Simulation summary

We ran r2SCAN meta-GGA on the indium aluminum phosphide InAl2P3 in P3m1 (at a pressure of 3 GPa) and found that its lattice parameter along the a axis is 3.922 Å, its lattice parameter c is 9.635 Å, its mass density is 3.386 g/cm3, its mean nearest-neighbour distance is 2.365 Å, its shortest P–neighbor distance in the first coordination shell is 2.326 Å and its longest P bond length in the first coordination shell is 2.522 Å.

When intermetallic LaPdAuZn in R3m is calculated with r2SCAN meta-GGA, the formation energy is -0.74 eV atom⁻¹.

We ran SevenNet-l3i5 (machine-learned potential) on the calcium zirconium oxide Ca2ZrO4 in Pbam (remark: without LO-TO splitting) and found that its highest Γ-point phonon frequency is 600 cm-1.

When Ti2CGe MAX phase (+0.5% isotropic strain within the (10-10) plane) is calculated with r2SCAN meta-GGA, the lattice parameter c is 12.96 Å, the mass density is 5.594 g/cm3, the mean nearest-neighbour distance is 2.275 Å, the shortest C–neighbor distance in the first coordination shell is 2.120 Å, the longest C bond length in the first coordination shell is 2.128 Å and the relative change in the (10-10) interplanar spacing is -0.299 %. When unstrained Ti2CGe (P63/mmc) is measured, c = 12.93 Å (powder) and the density is 5.68 g/cm³ (theoretical density from lattice parameters).

We ran HISS on the lithium nitride Li3N in Pm-3m and found that its mean atomic volume is 14.1 Å³/atom. In the lab, Li3N (P6/mmm) shows a volume of 11.36 Å³/atom (diffraction).

When SrMgTi2N4 in P4mm is calculated with DFT (PBEsol) (remark: doubtful), the mean high-frequency relative permittivity is 10.27 and the direction-averaged n(0) is 3.204.

We ran r2SCAN meta-GGA on Rb2KTlI4 in P2/m (+1.2% uniaxial strain along [100]) (remark: without LO-TO splitting) and found that its highest Γ-point phonon frequency is 108 cm-1.

We ran DFT (PBEsol) on the francium manganese iodide Fr2MnI6 in Fm-3m and found that its B0 is 10 GPa.

We ran PET-OMat-S (machine-learned potential) on intermetallic TiRu2Al3 in P4/mmm and found that its formation energy is -0.56 eV atom⁻¹.

We ran DFT-LDA on the zirconium germanide ZrGe in Fm-3m and found that its N(E) within ~0.2 eV of EF is 0.247 states/eV per atom and its ⟨vF⟩ is 4.767 10⁵ m/s.

When Ca5Sb2OTe in P4/mmm is calculated with SevenNet-0 (machine-learned potential), the mean atomic volume is 27.7 Å³/atom.

We ran r2SCAN meta-GGA on the yttrium nickel boride YNiB2 in Amm2 (+2.25% [100] uniaxial strain, lateral dimensions fixed) and found that its N(E) within ~0.2 eV of EF is 0.551 states/eV per atom, its ⟨vF⟩ is 2.851 10⁵ m/s, its strain-induced change in total energy is 4.112 meV atom⁻¹ and its tension-positive uniaxial stress is 4.149 GPa.

When TiV2CN2 in P-3m1 is calculated with HSE06 hybrid DFT, the elastic stiffness constant C33 is 572.4 GPa, the elastic stiffness constant C44 is 222.6 GPa, the νH is 0.232, the aggregate compressional wave velocity VP is 10.02 km/s, the vt (polycrystal) is 5.917 km/s and the Debye temperature from elastic constants is 944.1 K.

When InAl2AsSb2 in P3m1 (cell parameters taken from InGa2AsSb2) is calculated with evGW0@r2SCAN, the calculated band gap is 0.67 eV.

When Pd2AuIn in P4/mmm is calculated with r2SCAN meta-GGA, the lattice parameter along the a axis is 4.141 Å, the lattice parameter c is 3.878 Å, the mass density is 13.10 g/cm3 and the mean nearest-neighbour distance is 2.837 Å.

We ran PET-MAD-S 1.6 (machine-learned potential) on intermetallic Pd5Pb in C2/m (remark: without LO-TO splitting) and found that its highest Γ-point phonon frequency is 189 cm-1.

When the sodium nickel oxide NaNiO2 in P2_1/c (strained +4.5% in shear between [100] and [010]) is calculated with HSE12s, the calculated band gap is 2.48 eV.

When the barium radium palladium oxide Ba3RaPd2O6 in C2 is calculated with DFT-LDA (remark: doubtful: it includes the strain energy of another functional's geometry), the energy relative to the composition-weighted average of Ra2PdO3 and Ba2PdO3 in their Immm forms is 2.830 meV atom⁻¹.

When MnCoPtAl in F-43m is calculated with MACE-MPA-0 (machine-learned potential), the lowest optical phonon frequency at Γ (imaginary shown as negative) is 160.8 cm-1.

We ran r2SCANh on the magnesium tantalum niobium nitride Mg4TaNbN6 in Cm (+2.4% (100) biaxial strain, out-of-plane dimension fixed) and found that its calculated band gap is 3.88 eV.

We ran DFT-LDA on the cesium rubidium selenide CsRbSe in F-43m (remark: without LO-TO splitting) and found that its highest Γ-point phonon frequency is 114 cm-1.

We ran HSE06 hybrid DFT on Li3SbSeS3 in Cm and found that its mean atomic volume is 22.6 Å³/atom.

We ran PET-OMat-S+D3(BJ) (machine-learned potential) on AlAsO4 in Cmmm and found that its B0 is 217 GPa. In experiments on AlAsO4 (low-quartz type, P3121), the bulk modulus is 36 GPa (single crystal, single-crystal X-ray diffraction in diamond-anvil cell).

We ran r2SCAN meta-GGA on the yttrium iridium silicide Y2IrSi in Amm2 and found that its λ is 0.553 and its electron mean free path at 300 K is 3.547 nm.